Computed values

## chromium germanide (CrGe2) (I4/mmm), lattice parameters set to CrSi2 values
LAK results
average DOS within approximately ±0.2 eV of the Fermi level: 0.091 states/eV per atom

## francium cesium bromide (FrCs3Br4) (Cmmm)
r2SCAN+D3(BJ)+SOC results
calculated E_g^dir: 4.609 eV

## Cu2ZnSnS4 (I-4), +2.4% biaxial strain in the (001) plane
PET-OMAD-S (machine-learned potential) results
remark: without LO-TO splitting
top zone-centre optical mode: 324 cm-1
measured: unstrained Cu2ZnSnS4 (I-4): highest zone-centre phonon 352 cm⁻¹ (single crystal, polarised Raman scattering)

## Ag2AsBiO6 (C2), +2.4% uniaxial deformation along [100]
optPBE-vdW results
calculated energy gap: 0.00 eV